In5LiCa in P4/mmm, lattice fixed to that of CaZnIn5 by HSE06 hybrid DFT -> density of electronic states g(E) within roughly 0.2 eV on either side of the Fermi level 0.408 states/eV per atom
Ga3InNAs3 in Amm2 by SevenNet-0 (machine-learned potential) -> formation enthalpy -0.08 eV per atom
AlB2P2As in Imm2, under an applied pressure of 5 GPa by r2SCAN meta-GGA (remark: without LO-TO splitting) -> highest optical phonon frequency at Γ 738 cm-1
bismuth niobate in Cmc21, +1% equibiaxial strain in (001) by GGA-PBEsol -> average volume per atom 13.9 A^3/atom; vs experimental value: unstrained BiNbO4 (P-1): volume = 13.55 Å³/atom (diffraction)
zinc cyanamide in I-42d, under an applied pressure of 4 GPa by HSE06 hybrid DFT -> calculated direct band gap 5.427 eV
Bi2STeBr2 in P3m1, lattice fixed to that of Bi2STeCl2 by PET-MAD-S 1.6+D3(BJ) (machine-learned potential) -> softest optical mode frequency at q = 0 (negative if unstable) 26.56 cm-1
Zn5S2Se2Te in R3m, +1.5% equibiaxial strain in (10-10) by Stillinger-Weber (force field) -> average volume per atom 23.4 A^3/atom
K2AuAs in Cmcm by rSCAN (remark: doubtful: it includes the strain energy of another functional's geometry) -> formation enthalpy -0.60 eV per atom
RhWTaTi in F-43m by HSEsol (remark: doubtful) -> density of electronic states g(E) within roughly 0.2 eV on either side of the Fermi level 0.274 states/eV per atom
AgLaMg2F8 in I4/mmm by HSE06 hybrid DFT -> calculated direct band gap 5.120 eV
KLaO2 in R-3m, at 5 GPa by PBE0@PBE -> calculated Eg 6.03 eV
ZrGeO4 in Cmmm, -1.5% uniaxial strain along [100] by GGA-PBEsol -> energy relative to the unstrained structure 2.702 meV atom⁻¹, σ (uniaxial, tension positive) -5.078 GPa